Formula, Symmetry, System, Functional, Remark, Ionization potential [eV], experiment
Al3AsSb2 (11-20) surface, "P3m1, #156", thickness t = 10.6 Å, HSE, -, 5.40, -
copper germanium selenide (010) surface, "Cc, #9", thickness t = 17.6 Å, r²SCAN, -, 4.99, -
wurtzite ZnO, P63mc, "(10-10) surface, 8.5 Å film", LDA, -, 6.17, ionisation energy 7.82 eV ((10-10) face)
HgSSeZn (11-20) surface, "P3m1, #156", thickness t = 6.2 Å, GGA-PBE, -, 5.90, -
SrAgSF, P4/nmm, "(100) surface, 8.1 Å film", rev-vdW-DF2, -, 4.06, -
hexagonal-diamond germanium (10-11) surface, -, H-capped slab of thickness 14.0 Å, GGA-PBE, -, 4.35, -
HfO8Ti2Zr (100) surface, "Imm2, #44", thickness t = 10.1 Å, GGA-PBE, -, 7.10, -
AlNO4 (100) surface, "I-4, #82", thickness t = 9.2 Å, GGA-PBEsol, -, 7.35, -
gallium(II) selenide, -, 2D form, PBEsol+D3(BJ), -, 5.72, -
HfSSe, "P3m1, #156", "2D form, number of layers: 2", GGA-PBE, doubtful, 6.01, -
AgCuS, Cmcm, "(010) surface, 10.1 Å film", GGA-PBEsol, -, 4.86, -
O1-nickel dioxide, -, "2D form, 1 ML", rev-vdW-DF2, -, 8.45, -